Computed values

We ran r2SCAN+U on triclinic Ti5Cr5La8Ca2O30 (P-1, no. 2) and found that its volumetric mass density is 6.06 g/cm³ and its formation energy ΔEcp relative to the most competing phases is 11 meV/atom.
When tetragonal CoNb4Ge (P4/mcc, no. 124) is calculated with r2SCAN, the net spin moment is 0.00 μB/atom.
When the (2 1 1) cubic Ga3Zr3C surface (Fd-3m, no. 227) is calculated with r2SCAN, the E_surf is 1.57 J/m2.
When Cu2CdO4 (I41/a) is calculated with the Bethe-Salpeter equation for an X-ray absorption spectrum (on r2SCAN's bands), the X-ray absorption cross section at the first maximum of the oxygen K edge from the Bethe–Salpeter equation is 2.90 Mb.
When fluorite thorium dioxide is calculated with r2SCAN, the V/N is 14.7 Å3/atom. Measurements on ThO2 (Fm-3m) find a volume of 14.63 Å³/atom (diffraction).
We ran r2SCAN on Ta2CN (P4/mmm) and found that its formation energy is -0.84 eV atom⁻¹.
When CrSi (P213) is calculated with PBEsol, the bulk modulus is 221 GPa.
When NdMnO3 (Pnma) is calculated with r2SCAN+U, the bulk modulus is 152 GPa.
We ran r2SCAN on rhombohedral NaInO2 (sodium indate) (R-3m, no. 166) and found that its modulus of elasticity in shear is 64 GPa and its modulus of elasticity is 159 GPa.
We ran TASK on Zn2Sn2AsP3 (C2) and found that its calculated TASK band gap indirectness (E_dir − Eg) is 0.00 eV.
We ran r2SCAN+rVV10 on Mg6Se5S (C2/m) and found that its phonon mean free path at 50% cumulative lattice thermal conductivity at 300 K (BTE, r2SCAN) is 39.2 nm and its Γ_4ph/Γ_total of heat-carrying phonons at 300 K (r2SCAN, BTE) is 10.1 %.
We ran Boltzmann equation in r2SCAN+U, with Li's mass set to 9.4 on rhombohedral LiCrC2O6 (R-3, no. 148) (temperature: 300, grain: 20, mass of: Li, mass: 9.4) (remark: without scattering by spins) and found that its lattice thermal conductivity along the b axis at 300 K (BTE, r2SCAN+U) with the atomic mass of one element modified is 11.70 W/mK, its r²SCAN+U Boltzmann transport lattice thermal conductivity κ_lat along c at 300 K with one element assigned a different mass is 3.95 W/mK and its κl,avg (grain size 20 nm, T = 300 K, BTE/r2SCAN+U, mass of one species changed) is 4.50 W/mK.